DFT results

PBE gives B20 OsSi a volume per atom of 13.7 Å3/atom. In experiments on OsSi (P213), the volume is 13.22 Å³/atom (diffraction).
PBEsol gives CuLi (P4/mmm) a volume per atom of 12.3 Å3/atom.
rSCAN gives Be4TeSe3 (P-43m) a volume per atom of 18.5 Å3/atom.
r²SCAN predicts that Al2RuNi (Fm-3m) has a volume per atom of 12.6 Å3/atom.
revTPSS predicts that Nb4Fe4Sb3As (P-43m) has a volume per atom of 16.7 Å3/atom.
PBE predicts that ZrSiS (P4/nmm) has a volume per atom of 17.1 Å3/atom. Experiment gives it a volume of 16.95 Å³/atom (diffraction).
rev-vdW-DF2 gives CsCl-type AlRh (pressurized to 4.5 GPa) a volume per atom of 13.2 Å3/atom.
LDA gives zinc-blende AlAs (F-43m) a volume per atom of 22.4 Å3/atom. As measured, it has a volume of 22.67 Å³/atom (diffraction).
PBEsol+D3 gives GaAlP2 (P3m1) (+2% biaxial strain in the (0001) plane) a volume per atom of 20.9 Å3/atom.
MACE-MPA-0+D3(BJ) (machine-learned potential) gives AuK3O (Pm-3m) a volume per atom of 27.6 Å3/atom. As measured, it has a volume of 28.78 Å³/atom (diffraction).
SevenNet-0 (machine-learned potential) gives AuCs (Pm-3m) (-2.4% (110) biaxial strain) a volume per atom of 40.7 Å3/atom. In experiments on unstrained AuCs (Pm-3m), the volume is 38.60 Å³/atom (293 K, diffraction).
PET-OMAD-S (machine-learned potential) predicts that hexagonal close-packed Y (pressurized to 1 GPa) has a volume per atom of 30.5 Å3/atom. In experiments on Y (P63/mmc) at ambient pressure, the volume is 33.79 Å³/atom (diffraction).